At the SevenNet-l3i5 (machine-learned potential) level, orthorhombic BC2P (Pmm2) (remark: doubtful: it relaxed to a cell whose proportions differ from the given one's by over 8%) shows a cell volume per atom of 8.5 Å³ per atom.

At the RPBE level, orthorhombic InGaAsBi (Pmm2) shows a bulk modulus B_0 of 37 GPa.

According to PW91, orthorhombic TaMo (Cmmm) ((100) plane strained biaxially by +0.75%) has a near-Fermi-level density of states (DOS, window half-width ≈ 0.2 eV) of 0.727 states/eV per atom and an average Fermi velocity of 6.505 10⁵ m/s.

At the PET-OMat-S (machine-learned potential) level, Ti2Ga (P63/mmc) shows a cell volume per atom of 16.2 Å³ per atom. Experiment gives Ti2Ga (P63/mmc) a volume of 16.15 Å³/atom (diffraction).